Simulation summary

When Sc4La3BiO12 (space group P1) (+2% (001) biaxial strain) is calculated with DFT (r2SCAN) (remark: without LO-TO splitting), the top zone-centre optical mode is 674 cm⁻¹.
When CsTlBa2Br6 (space group R3) is calculated with DFT (r2SCAN) (remark: without LO-TO splitting), the top zone-centre optical mode is 135 cm⁻¹.
When BaSrAg4Ge2Si2 (space group Amm2) (+1.5% (001) biaxial strain) is calculated with DFT (r2SCAN) (remark: without LO-TO splitting), the top zone-centre optical mode is 313 cm⁻¹.
When Y2Sc6O (space group Fm-3m) is calculated with DFT-PBEsol (remark: without LO-TO splitting), the top zone-centre optical mode is 354 cm⁻¹.
We ran DFT (r2SCAN) on γ′-trinickel aluminide (space group Pm-3m) ([001] axis strained uniaxially by +2%) (remark: without LO-TO splitting) and found that its top zone-centre optical mode is 344 cm⁻¹.
When Ba4SrTe5 (space group R-3m) ([0001] axis strained uniaxially by +3.6%) is calculated with DFT (r2SCAN) (remark: without LO-TO splitting), the top zone-centre optical mode is 145 cm⁻¹.
We ran PET-OMat-S (machine-learned potential) on In3GaAlN5 (space group R3m) (remark: without LO-TO splitting) and found that its top zone-centre optical mode is 737 cm⁻¹.
We ran rev-vdW-DF2 on Ca2PdIn (space group P4/mmm) (remark: without LO-TO splitting) and found that its top zone-centre optical mode is 208 cm⁻¹.
When Cs2Na2HgSb2 (space group R-3m) is calculated with BLYP+D3(BJ) (remark: without LO-TO splitting), the top zone-centre optical mode is 192 cm⁻¹.
When V2W (space group I4/mmm) is calculated with DFT-PBEsol (remark: without LO-TO splitting), the top zone-centre optical mode is 282 cm⁻¹.
We ran DFT-PBEsol on molybdenum dinitride (MoN2) (space group P-6m2) (remark: without LO-TO splitting) and found that its top zone-centre optical mode is 1102 cm⁻¹.
We ran PET-MAD-S 1.6+D3(BJ) (machine-learned potential) on SbNbO4 (space group Cmc21) (+1.6% biaxial (001) strain at constant perpendicular cell length) (remark: without LO-TO splitting) and found that its top zone-centre optical mode is 853 cm⁻¹.
We ran SOGGA on WMoRu2 (space group P4/mmm) (remark: without LO-TO splitting) and found that its top zone-centre optical mode is 226 cm⁻¹.
We ran DFT (r2SCAN) on AgIn2 (space group Fm-3m) (remark: without LO-TO splitting) and found that its top zone-centre optical mode is 129 cm⁻¹.
We ran DFT (r2SCAN) on LaNi2Ga2 (space group I4/mmm) (remark: without LO-TO splitting) and found that its top zone-centre optical mode is 245 cm⁻¹.
We ran DFT (r2SCAN) on Ruddlesden-Popper dibarium stannate (under +1.5% shear between [001] and [100]) (remark: without LO-TO splitting) and found that its top zone-centre optical mode is 605 cm⁻¹.
When CuAuZnPbSe4 (space group I-4) (lattice fixed to that of CuAuZnGeSe4) is calculated with PET-MAD-S 1.6 (machine-learned potential) (remark: without LO-TO splitting), the top zone-centre optical mode is 247 cm⁻¹.
When Cu2HgSnS2Se2 (space group C2) is calculated with DFT (r2SCAN) (remark: without LO-TO splitting), the top zone-centre optical mode is 322 cm⁻¹.
We ran DFT-PBEsol on Mg3Rh2PdIn3 (space group P-62m) (remark: without LO-TO splitting) and found that its top zone-centre optical mode is 299 cm⁻¹.
We ran DFT-PBEsol on Cd2STe (space group P3m1) (remark: without LO-TO splitting) and found that its top zone-centre optical mode is 281 cm⁻¹.
We ran HSEsol on Sr2LaFeO6 (space group Fm-3m) (remark: not the ground state; without LO-TO splitting) and found that its top zone-centre optical mode is 782 cm⁻¹.
We ran SevenNet-0 (machine-learned potential) on La7Zn (space group Fm-3m) (remark: without LO-TO splitting) and found that its top zone-centre optical mode is 64 cm⁻¹.
When Cd2Zn3S2Te3 (space group R3m) is calculated with hybrid DFT (HSE06) (remark: without LO-TO splitting), the top zone-centre optical mode is 312 cm⁻¹.
We ran PET-OMAD-S (machine-learned potential) on ScNbV4 (space group F-43m) (remark: without LO-TO splitting) and found that its top zone-centre optical mode is 307 cm⁻¹.
We ran DFT (r2SCAN) on MgBeZn2O4 (space group I-42m) (remark: without LO-TO splitting) and found that its top zone-centre optical mode is 655 cm⁻¹.
When HfSeH2 (space group R-3m) is calculated with rev-vdW-DF2 (remark: without LO-TO splitting), the top zone-centre optical mode is 1356 cm⁻¹.
When TiRhCoZn (space group F-43m) (P = 20 GPa) is calculated with DFT-PBEsol (remark: without LO-TO splitting), the top zone-centre optical mode is 291 cm⁻¹.
We ran hybrid DFT (HSE06) on Cd4HgSSe4 (space group R3m) (+1.6% biaxial (0001) strain at constant perpendicular cell length) (remark: without LO-TO splitting) and found that its top zone-centre optical mode is 265 cm⁻¹.
When InAl4SbAs4 (space group R3m) (+0.5% (11-20) biaxial strain) is calculated with DFT-PBEsol (remark: without LO-TO splitting), the top zone-centre optical mode is 368 cm⁻¹.
We ran HSE06+D3(BJ) on Ca3Sb2S4Te2 (space group R-3m) (-0.75% (0001) biaxial strain) (remark: without LO-TO splitting) and found that its top zone-centre optical mode is 337 cm⁻¹.
We ran DFT-PBEsol on Sr2CuIn3 (space group Cm) (remark: without LO-TO splitting) and found that its top zone-centre optical mode is 148 cm⁻¹.
We ran DFT-PBEsol on zinc-blende SiGe (space group F-43m) (+1.5% uniaxial strain along [110]) (remark: without LO-TO splitting) and found that its top zone-centre optical mode is 405 cm⁻¹. Measurements on Si0.5Ge0.5 (diamond-type random alloy, Fd-3m) find a highest zone-centre phonon of 490 cm⁻¹ (film, 300 K, Raman scattering).